Compound	Symmetry	System	experiment	Functional	Remark	Result
HfZr2TiN4	P2/m	-	-	PET-OMAD-S (machine-learned potential)	-	bulk modulus B0 247 GPa
NiS	P4_2/mmc	(101)-oriented surface, 8.5-Å-thick slab	-	DFT (LDA)	doubtful: it includes the strain energy of another functional's geometry	surface energy γ 0.88 J/m²
TiNb2MoN4	P3m1	-	-	DFT (r2SCAN)	-	electronic density of states near the Fermi level (within about 0.4 eV) 0.388 states/eV per atom
MgO	Fm-3m	-	volume = 9.34 Å³/atom (300 K, diffraction)	DFT (PBE)	-	volume 9.8 A^3/atom
full-Heusler VMn2Si	-	(110)-oriented surface, 5.9-Å-thick slab	-	DFT (PBE)	doubtful	vacuum work function 4.47 eV
GeSi11	P3m1	antimony substituting for germanium (Sb_Ge), 1 out of 4	-	DFT (PBEsol)	-	cell parameter a 3.862 Å; unit-cell parameter c 19.04 Å; avg. dopant–NN distance (4 neighbors) 2.554 Å; atomic volume change ΔΩ/Ω0 0.786 %
SiGe	Cm	(010)-oriented surface, H-passivated thin film, t = 7.9 Å	-	DFT (PBE)	doubtful: it includes the strain energy of another functional's geometry	γ (relative to bulk and molecular H2) 0.240 J/m²
NiCu4Al5	Cm	-	-	MACE-MPA-0 (machine-learned potential)	-	VRH shear modulus G 66.61 GPa; VRH Young's modulus 168.8 GPa; Hill-averaged Poisson ratio 0.267; aggregate compressional wave velocity VP 6.228 km/s; vt (polycrystal) 3.510 km/s; θD^el 485.2 K
ZrGeSi4N8	P1	-	-	DFT (PBE)	-	volume 10.9 A^3/atom
Mg4ZnO5	I4/m	(110)-oriented surface, 14.2-Å-thick slab	-	DFT (PBE)	-	VBM depth below vacuum 4.74 eV
Pt2Pd4GeSi2	Amm2	(110) surface, 5.2 Å film	-	DFT (PBE)	-	mean nearest-neighbor separation 2.386 Å; film thickness measured between the outermost atomic centers 4.354 Å; minimum distance between any two atoms 2.328 Å
diamond (C)	-	-	a = 3.568 Å (diamond, 293 K)	DFT (PBEsol)	-	cell parameter a 3.554 Å